Calculated properties

Q: What does HISS give for Ir (I4/mmm)?
A: The theoretical energy band gap is 0.00 eV.
Measurements on Ir (phase not stated) find a band gap of 0 eV (metallic, no gap).

Task: estimate the HSEsol result for the lanthanum indium telluride LaInTe2 (R3m).
Answer: theoretical energy band gap 0.55 eV

Q: What does HSE06 give for the yttrium scandium tungsten oxide Y4Sc2WO12 (P1)?
A: The theoretical energy band gap is 4.87 eV.

Q: What does DD-RSH-CAM give for HMg2N (R-3m)?
A: The theoretical energy band gap is 2.76 eV.

Q: What does HSE06 give for the rubidium potassium indium chloride RbK2InCl4 (P2/m) (-0.75% biaxial strain parallel to (001))?
A: The theoretical energy band gap is 4.31 eV.

Q: What does HSE06 give for the Ta-Al compound TaAl (P4/nmm)?
A: The theoretical energy band gap is 0.00 eV.
Measurements on TaAl (phase not stated) find a band gap of 0 eV (metallic, no gap).

Task: estimate the HSE06 result for the potassium lithium zirconium telluride K2Li2ZrTe4 (C222).
Answer: theoretical energy band gap 2.18 eV

Task: estimate the HSE06 result for Br3ClGeTl2 (Immm).
Answer: theoretical energy band gap 1.73 eV

Task: estimate the r2SCAN+SOC result for the Ti-Ni-Ga compound TiNiGa (P-62m) ((10-10) in-plane biaxial strain of +1%, no out-of-plane cell relaxation).
Answer: theoretical energy band gap 0.00 eV

Task: estimate the evGW@r2SCAN result for orthorhombic SeSn (Pnma).
Answer: theoretical energy band gap 1.04 eV
Measurements on it find a band gap of 0.9 eV (orthorhombic GeS type).

Task: estimate the HSE06 result for the zinc nitride ZnN2 (P6/mmm).
Answer: theoretical energy band gap 0.00 eV

Q: What does LDA (VWN) give for the Ni-Ag compound NiAg5 (Cmmm)?
A: The theoretical energy band gap is 0.00 eV.

Task: estimate the PBEsol+DMFT result for RhHf (Pm-3m).
Answer: theoretical energy band gap 0.00 eV
Experiment gives RhHf (phase not stated) a band gap of 0 eV (a metal, no gap).

Task: estimate the evGW0@r2SCAN result for ordered In0.25Al0.75P0.75As0.25 (Pm).
Answer: theoretical energy band gap 2.34 eV

Q: What does HSE06 give for Cd3GaIn2P3Se3 (Cm) (at 3 GPa)?
A: The theoretical energy band gap is 1.64 eV.

Q: What does HISS give for the sodium silver aluminum sulfide NaAgAl2S4 (I-4) (-1% biaxial strain parallel to (001))?
A: The theoretical energy band gap is 4.24 eV.

Q: What does HSE06 give for Sc2NiBi (Amm2)?
A: The theoretical energy band gap is 0.00 eV.

Task: estimate the HISS result for MgBr2 (I-42d).
Answer: theoretical energy band gap 6.08 eV
Experiment gives MgBr2 (P-3m1) a band gap of 8.2 eV.

Task: estimate the HSE06+D3(BJ) result for the zirconium sulfide ZrS2 (R-3m).
Answer: theoretical energy band gap 1.60 eV
In experiments on ZrS2 (P-3m1), the band gap is 1.68 eV (n-type).

Task: estimate the PBEsol result for the indium aluminum oxide InAlO3 (R3m) (-2.4% biaxial strain parallel to (11-20)).
Answer: theoretical energy band gap 2.28 eV

Task: estimate the LDA result for the Sr-Mg-In-Pd compound SrMgIn4Pd2 (Immm).
Answer: theoretical energy band gap 0.00 eV

Q: What does DD-r2SCANH give for ordered Zr0.5Ti0.5S3 (Pm)?
A: The theoretical energy band gap is 1.60 eV.

Q: What does DD-PBE0 give for Ba2F8Si (C2/m)?
A: The theoretical energy band gap is 11.81 eV.

Task: estimate the WC result for ordered In0.25Ga0.75P (P-43m) (at the lattice parameters of InGa3As4).
Answer: theoretical energy band gap 0.46 eV

Task: estimate the HSE06 result for Al5Si3Sr2 (P-4m2).
Answer: theoretical energy band gap 0.00 eV

Q: What does HISS+SOC give for Li2O4SbTl (I-42m) (at the lattice parameters of Li2TlAsO4)?
A: The theoretical energy band gap is 2.88 eV.

Task: estimate the HSE06 result for the Sr-Pd-In compound Sr2Pd3In (R-3m).
Answer: theoretical energy band gap 0.00 eV

Task: estimate the DD-PBE0 result for SrCaSn2S4 (P2/m).
Answer: theoretical energy band gap 1.86 eV

Task: estimate the HSE06 result for the niobium tungsten vanadium carbide NbW2VC4 (Cmm2).
Answer: theoretical energy band gap 0.00 eV

Q: What does PBEsol give for GeMgO3 (R32)?
A: The theoretical energy band gap is 2.98 eV.
Experiment gives GeMgO3 (Pbca) an optical gap of 5.68 eV (polycrystal, 295 K, diffuse reflectance).

Q: What does vdW-DF give for GeHf2S4Se2 (Cm) (ε_[010] = -1.5%, uniaxial)?
A: The theoretical energy band gap is 0.21 eV.

Task: estimate the HSE06 result for Ni2BiPO7 (Cm) (on the lattice of Ni2VPO7).
Answer: theoretical energy band gap 2.78 eV